First-principles data

| crystal | space group | system | theory | remark | computed Eg [eV] | experiment |
|---|---|---|---|---|---|---|
| Cu₃AlIn₂O₆ | No. 12 | - | PBE+D3 | - | 0.7 | - |
| CdCl2-type cobalt dichloride | - | sheet, 1L | rev-vdW-DF2 | doubtful: the gap is so narrow that the bands may be crossed or inverted | 0.1 | CoCl2 (R-3m): band gap 3.9 eV (film, 1 layer, scanning tunnelling spectroscopy at low temperature) |
| PbF2 | - | (001) film, about 8 Å thick, with Cd for the outermost Pb | LDA | - | 3.5 | - |
| ordered CdS₀.₅Se₀.₅ | No. 166 | - | r²SCAN | - | 0.2 | - |
| Si₂GeO₆ | No. 21 | - | PBE | - | 4.5 | - |
| orthorhombic cesium lead tribromide | - | - | revTPSS | - | 3.0 | - |
| (1 0 0) zirconium oxide surface | No. 137 | 9.0 Å thick film | HSE06@PBE | - | 4.9 | bulk ZrO2 (tetragonal, P42/nmc): band gap 5.8 eV |
| galena (PbS) | Fm-3m | (110) surface, 6.3 Å film | r2SCAN+rVV10 | - | 0.0 | bulk PbS (Fm-3m): band gap 0.41 eV (powder, diffuse reflectance) |